Crystal & Space group & Functional & Remark & Formation energy from the elements [eV per atom] & measured \\
\hline
spinel Li$_2$MoO$_4$ & - & RPBE & - & -2.08 & Li2MoO4 (R-3): formation enthalpy -1520 kJ/mol (298.15 K, National Bureau of Standards evaluation of thermochemical measurements) \\
LiMg2Ag3 & P-3m1 & LAK & doubtful: it includes the strain energy of another functional's geometry & -0.08 & - \\
IrPt$_3$ & Pm$\bar{3}$m & LDA & doubtful: it includes the strain energy of another functional's geometry & 0.08 & - \\
antiperovskite Ca$_3$NBi & Pm$\bar{3}$m & PET-OMAD-S (machine-learned potential) & - & -1.13 & - \\
PdNiSi4 & R-3m & r2SCAN & - & -0.22 & - \\
VNbCO & P3m1 & r2SCAN & - & -1.29 & - \\
LiZnP & F-43m & LDA & - & -0.58 & - \\
NbCo$_2$Al & P4/mmm & PBEsol & - & -0.37 & - \\
AlB$_3$N$_4$ & P$\bar{4}$3m & PET-OMat-S (machine-learned potential) & - & -1.01 & - \\
TaN & P-62m & PBEsol & - & -1.34 & TaN (phase not stated): formation enthalpy -250.8 kJ/mol (298.15 K) \\
L12 Zr$_3$Al & - & r2SCAN & - & -0.32 & - \\
AgCuIn2 & Pmm2 & PBEsol & - & 0.10 & - \\
RuNiSi$_2$ & P4/mmm & r2SCAN & - & -0.43 & - \\
defect chalcopyrite ZnAl$_2$Se$_4$ & - & PET-OMAD-S+D3(BJ) (machine-learned potential) & - & -0.74 & - \\
WIr2Al & P4/mmm & PBE & - & -0.60 & - \\
BGaAl$_2$N$_4$ & I$\bar{4}$ & PET-OMat-S (machine-learned potential) & - & -1.00 & - \\
Ti3AlC & Pm-3m & r2SCAN & - & -0.70 & - \\
Al2SeS & R3m & rev-vdW-DF2 & - & -0.86 & - \\
Mg2PI & R-3m & PET-OMAD-S (machine-learned potential) & - & -0.83 & - \\
HfNbSi$_2$ & R$\bar{3}$m & r2SCAN & - & -0.42 & - \\
CsCl-type PdCa & Pm-3m & PET-OMAD-S (machine-learned potential) & - & -0.62 & - \\
AlP$_2$ & P6/mmm & SevenNet-0 (machine-learned potential) & doubtful: it relaxed to a cell whose proportions differ from the given one's by over 8% & 0.42 & - \\
CaIrSi3 & I4mm & PET-OMAD-S (machine-learned potential) & - & -0.68 & - \\
TiTaRu$_2$ & P4/mmm & r2SCAN & - & -0.61 & - \\